DFT results

Formula & Symmetry & Case & Theory & Remark & Calculated E$_g$ [eV] & experimental value \\
\hline
Sr4PbTe5 & I4/m & - & SOGGA11 & - & 1.99 & - \\
wurtzite MgSe & P63mc & +2.4% biaxial strain in the (11-20) plane & HSE06 hybrid DFT & - & 3.44 & unstrained MgSe (zinc blende, F-43m): band gap = 4.05 eV (300 K) \\
tungsten oxytetrabromide & P1 & - & rVV10 & - & 0.95 & - \\
Al$_7$PAs$_4$Sb$_2$ & R3m & at the lattice parameters of Ga$_7$PAs$_4$Sb$_2$ & DFT (PBEsol) & - & 0.45 & - \\
Ti6Zn2As & P-62m & - & rSCAN & - & 0.00 & - \\
In4GaAs4P & Imm2 & - & HSE06 hybrid DFT & - & 0.57 & - \\
rhombohedral BiFeO3 & R3c & -2% biaxial strain in the (10-10) plane & HSE06 hybrid DFT & - & 3.44 & - \\
barium antimonate & P4/mmm & (001) biaxial strain, ε = +2% & revTPSS & - & 0.00 & - \\
zinc-blende ZnS & F$\bar{4}$3m & - & vdW-DF3-opt1 & - & 2.01 & band gap = 3.8 eV (zincblende, direct) \\
L12 MnNi3 & Pm-3m & +2% uniaxial strain along [110] & optB88-vdW & - & 0.00 & unstrained MnNi3 (ordered fcc, Pm-3m): band gap = 0 eV (metallic, no gap) \\
SnPtS2Te2 & P2/m & -3.6% uniaxial strain along [100] & HSE12s & - & 0.35 & - \\
Ru$_3$PtAl$_4$ & Pmmm & - & DFT (PBEsol) & - & 0.00 & - \\
Cd$_4$ZnSTe$_4$ & R3m & (11$\bar{2}$0) biaxial strain, ε = -1.5% & r²SCAN0 & - & 2.07 & - \\
Y$_3$ScO$_6$ & R$\bar{3}$ & - & HISS & - & 7.04 & - \\
V2Ni2PtPd & Pmm2 & -1.5% biaxial strain in the (100) plane, other dimensions held & WC & - & 0.00 & - \\
Cd3ZnSe4 & Amm2 & +1.2% shear strain between [010] and [100] & TASK & - & 1.99 & - \\
MgSc$_2$In$_3$ & P2/m & - & HISS & - & 0.00 & - \\
MgRh$_2$In & Fm$\bar{3}$m & at the lattice parameters of MgNi$_2$In & HSE06 hybrid DFT & - & 0.00 & - \\
spinel ZnGa2O4 & Fd-3m & +3% uniaxial strain along [110] & B1WC & - & 3.93 & - \\
Zr$_3$Mo$_3$C$_4$ & C2 & - & HSE06 hybrid DFT & - & 0.00 & - \\
YInN$_2$ & I4$_1$/amd & - & HSE06 hybrid DFT & - & 2.15 & - \\
ZrAuAl & F$\bar{4}$3m & - & DFT (PBEsol) & - & 0.45 & - \\
tetragonal lead titanate & - & strained +2.25% in shear between [001] and [100] & HSE06 hybrid DFT & - & 3.06 & - \\
ZrTa2SiC2 & P63mc & on the lattice of ZrTa2AlC2 & HSE06 hybrid DFT & - & 0.00 & - \\
CdMnTe$_2$ & Pmm2 & at the lattice parameters of CdZnTe$_2$ & HISS & - & 2.04 & unstrained CdMnTe2 (alloy, F-43m): band gap = 2.2 eV (293 K, optical absorption edge) \\
WTa$_2$S$_2$Se$_4$ & Cm & - & r²SCAN+D3(BJ) & doubtful: the gap is so narrow that the bands may be crossed or inverted & 0.13 & - \\
sodium hexafluorozirconate & P$\bar{3}$1m & - & HSE06 hybrid DFT & - & 9.33 & - \\
BSiGeP & Cc & - & HSE06 hybrid DFT & - & 1.02 & - \\
Y$_2$In$_3$Ga$_3$N$_8$ & P3m1 & - & DFT (PBEsol) & - & 0.58 & - \\
Nb5Ag & Cmmm & +3% uniaxial strain along [100] & HSEsol & - & 0.00 & - \\
Ga$_2$AlBAs$_4$ & R3m & - & HSE06 hybrid DFT & - & 0.80 & - \\
InAl$_5$P$_6$ & C222 & at the lattice parameters of InAl$_5$As$_6$ & DFT-LDA & - & 1.66 & - \\